First-principles data

r2SCAN0 predicts that CsMnBiCl6 (P312) has a largest spin moment on one atom of 4.595 μB.
r2SCAN+rVV10 gives manganese(II) molybdate (C2/c, monoclinic) (remark: not the ground state) a largest spin moment on one atom of 4.446 μB.
TASK predicts that MgFeC2O6 (R-3, rhombohedral) has a largest spin moment on one atom of 3.666 μB.
HSE06 gives PbMn2STe2 (Imm2, orthorhombic) (remark: not the ground state) a largest spin moment on one atom of 4.518 μB.
HSEsol predicts that TmAgTe2 (R-3m, rhombohedral) has a largest spin moment on one atom of 1.371 μB.
LDA+U predicts that CoFCl (P21/m, monoclinic) (parallel spins) (remark: doubtful: the run may have ended in a false, metastable or unconverged electronic or spin state) has a largest spin moment on one atom of 2.529 μB.
HSE06 gives TiCrSb (Pnma, orthorhombic) (cell parameters taken from ZrCrSb) (remark: doubtful) a largest spin moment on one atom of 3.678 μB.
HSE06 predicts that CmS2 (P21/m, monoclinic) (uniaxial strain ∥ [001]: +1.6%) has a largest spin moment on one atom of 6.773 μB.
PBEsol+SOC predicts that CsRbIrCl4Br2 (I-4m2, tetragonal) (+3.6% biaxial strain parallel to (001)) has a largest spin moment on one atom of 0.224 μB and a largest orbital moment on one atom, in size of 0.292 μB.
r2SCAN0 predicts that Cr2TeO6 (P42/mnm) (spins ferromagnetic) has a largest spin moment on one atom of 2.900 μB. As measured, Cr2TeO6 (P42/mnm) has an ordered moment of 2.45 μB (powder, for Cr, 4.2 K, neutron diffraction).
HSE06 predicts that Pd6MnNiS8 (P2/m, monoclinic) (+1% strain along the [100] axis, no transverse cell relaxation) has a largest spin moment on one atom of 4.333 μB.
HSE06 gives CsCuIrCl6 (P312) a largest spin moment on one atom of 0.553 μB.
r2SCANh gives TiVF6 (I4/mmm) (on the lattice of ZrVF6) a largest spin moment on one atom of 2.628 μB.
r²SCAN gives LiLu2RuO6 (C2/m, monoclinic) (cell parameters taken from LiLa2RuO6) a largest spin moment on one atom of 2.075 μB.
SCAN gives PtNO2F6 (Cmmm, orthorhombic) a largest spin moment on one atom of 0.525 μB.
mBEEF predicts that manganese hexafluorozirconate (R-3, rhombohedral) has a largest spin moment on one atom of 4.665 μB.
LDA predicts that SrCu3Ge4O12 (Im-3, cubic) has a largest spin moment on one atom of 0.579 μB.
SCAN gives LiMgFeO3 (Imm2, orthorhombic) (+1.5% strain along the [001] axis, no transverse cell relaxation) a largest spin moment on one atom of 4.054 μB.
LDA+U predicts that MnZn3Te4 (R3m, rhombohedral) (parallel spins) has a largest spin moment on one atom of 4.324 μB.
M08-SO gives BaFeSO6 (P312) a largest spin moment on one atom of 2.351 μB.
MGGAC gives CoWF6 (R-3, rhombohedral) a largest spin moment on one atom of 2.775 μB.
LDA+U predicts that americium(III) bromide (P63/m, hexagonal) has a largest spin moment on one atom of 5.902 μB.
LDA gives Co2PdCu2 (C2/m, monoclinic) (up-up-down spin configuration) a largest spin moment on one atom of 1.525 μB and an energy relative to the parallel start of 140.3 meV per Co atom.
mBEEF predicts that RaMoF6 (R-3m) (+1% biaxial strain in the (11-20) plane) has a largest spin moment on one atom of 1.737 μB.
TASK predicts that CsRbMnCl4Br2 (I-4m2, tetragonal) has a largest spin moment on one atom of 3.406 μB.
PBEsol gives nickel(II) pyrovanadate (C2/c, monoclinic) (remark: not the ground state) a largest spin moment on one atom of 1.477 μB.
TASK gives Ba2UMnS6 (Fm-3m, cubic) (uniaxial strain ∥ [110]: +1.5%) a largest spin moment on one atom of 4.195 μB.
HSE06 predicts that FeAl5 (P-62m, hexagonal) has a largest spin moment on one atom of 2.501 μB.
r²SCAN gives Cd2CrAl3O8 (R-3m, rhombohedral) a largest spin moment on one atom of 2.902 μB.
r²SCAN gives CoPt2Pd (P4/mmm) (spins parallel) a largest spin moment on one atom of 2.253 μB.
r²SCAN predicts that SrCuF4 (I4/mcm, tetragonal) has a largest spin moment on one atom of 0.753 μB.
r2SCAN+rVV10 predicts that ordered PtReSe2.5Te1.5 (P3m1, trigonal) (remark: doubtful) has a largest spin moment on one atom of 0.877 μB.